Simulation summary

formula & space group & case & method & remark & result & experimental value \\
\hline
KSi2P3 & C2/c, No. 15 & - & optB88-vdW & - & ΔHf -0.4 eV atom⁻¹ & - \\
HgF (mercurous fluoride) & I4/mmm, No. 139 & geometry optimized at the r²SCAN+rVV10 level & RPA & - & ΔHf -1.2 eV atom⁻¹ & formation enthalpy = -492 kJ/mol for Hg2F2 (tetragonal, 298 K) \\
α-dysprosium(III) sulfide & - & - & RPBE & 4f levels left out & theoretical direct band gap 0.92 eV & band gap = 1.77 eV (orthorhombic) \\
hexagonal cerium(III) oxide & - & - & AM05 & - & atomic volume 15 A^3/atom & Ce2O3 (P321): volume = 15.80 Å³/atom (diffraction) \\
Pb2VO2(SeO3)2Cl & P21, No. 4 & - & DFT-PBEsol & - & theoretical direct band gap 1.49 eV & - \\
FeB-type YNi & Pnma, No. 62 & - & HSE06+D3 & - & atomic volume 19 A^3/atom & volume = 20.34 Å³/atom (diffraction) \\
rock-salt LiCl & Fm-3m & - & rev-vdW-DF2 & - & length of lattice vector a 5.100 Å & a = 5.1 Å \\
omeiite (OsAs2) & - & - & PBE+D3 & - & ΔHf -0.2 eV atom⁻¹ & - \\
Ti5Si3 & P63/mcm & - & r2SCAN+D3 & - & orientation-averaged shear modulus G 107 GPa; orientation-averaged Young's modulus 262 GPa; orientation-averaged Poisson's ratio 0.217; c11 314 GPa; c12 122 GPa; c13 56.7 GPa & shear modulus = 96 GPa (single crystal, Hill average of elastic constants measured by resonance), Young's modulus = 235 GPa (polycrystal, nanoindentation at 50 mN), Poisson's ratio = 0.22 (hexagonal D88 (Mn5Si3 type), single crystal, derived from measured single-crystal elastic constants), C11 = 285 GPa (hexagonal Ti5Si3, 298 K), C12 = 106 GPa (single crystal, rectangular parallelepiped resonance), C13 = 53.4 GPa (single crystal, rectangular parallelepiped resonance) \\
BaEr2CuO5 & Pnma & - & r2SCAN+D4 & in its own antiferromagnetic order; 4f moments left out & magnetic moment per atom 0.0 Bohr magnetons per atom & - \\
fluorite-type lanthanum dihydride & Fm-3m, No. 225 & - & PBE+D3 & - & ΔHf -0.7 eV atom⁻¹ & formation enthalpy = -207.5 kJ/mol \\
orthorhombic CsPbBr3 & Pnma & - & DFT (LDA) & it relaxed far from the starting structure & atomic volume 36 A^3/atom & volume = 39.83 Å³/atom (diffraction) \\